At the r2SCAN level, Ta2MoB6 in P6/mmm, hexagonal shows an electronic density of states at the Fermi level N(E_F) of 0.32 per eV per atom.
According to r2SCAN, Ca2CuAlO5 in Ima2, orthorhombic has a Cu quadrupolar coupling magnitude of 22.3 MHz, a maximum copper nuclear quadrupole resonance (NQR) frequency of 11.3 MHz, an EFG tensor eigenvalue V_zz for Al of -1.88 ×10²¹ V/m², an Al quadrupolar asymmetry parameter η_Q of 0.11, an Al quadrupolar coupling magnitude of 6.68 MHz and a maximum aluminum nuclear quadrupole resonance (NQR) frequency of 2.00 MHz.
According to r2SCAN, Sc6Rh5Zn in Immm, orthorhombic has an average Bader volume of Sc of 10.4 Å3, an average Bader volume of Rh of 24.1 Å3 and an average Bader volume of Zn of 19.4 Å3.
According to HSE06, Sn4BiSbTe2 in P2/m, monoclinic has a calculated band gap of 0.00 eV.
According to r2SCAN+rVV10, C12H14N6Ni in P-1, triclinic has a number of 1s electrons per hydrogen atom in filled states of 0.6 and an occupied H 1s band center relative to the valence band maximum of -6.62 eV.
At the r2SCAN+rVV10 level, K2HfBr2Cl4 in C2/m, monoclinic shows an average Bader volume of K of 22.2 Å3, an average Bader volume of Hf of 11.6 Å3, an average Bader volume of Br of 37.3 Å3 and an average Bader volume of Cl of 32.1 Å3.
At the r2SCAN level, Ti6BAs2 in P-62m, hexagonal shows a ΔE_f of -0.88 eV atom⁻¹.
According to r2SCAN, SrCaCuO3 in C2/m has a mean-field transition temperature T_MF of 476 K, a Curie-Weiss temperature θ_CW of -360 K, a magnon bandwidth of 479 meV and a spin-wave velocity along the fastest direction of 280 km s⁻¹.
At the r2SCAN level, stannite Cu2ZnGeS4 in I-42m shows an EFG tensor eigenvalue V_zz for S of 12.5 ×10²¹ V/m², a S quadrupolar asymmetry parameter η_Q of 0.37, a S quadrupolar coupling magnitude of 21.0 MHz and a maximum sulfur nuclear quadrupole resonance (NQR) frequency of 10.7 MHz.
According to HSE06, C17H20AlNS in P-1, triclinic has a calculated band gap of 3.53 eV.
At the r2SCAN+rVV10 level, Cs2NaYBr6 in P21/c, monoclinic shows an average volume per atom of 35.2 Å³ per atom. When Cs2NaYBr6 (Fm-3m) is measured, the volume is 36.12 Å³/atom (diffraction).
At the r2SCAN level, Pd4BiAs3 in Imm2, orthorhombic shows a number of 4s electrons per arsenic atom in filled states of 1.7, a normalized first moment of the occupied As 4s projected density of states about E_F of -11.45 eV, a number of 4p electrons per arsenic atom in filled states of 3.4 and a normalized first moment of the occupied As 4p projected density of states about E_F of -4.15 eV.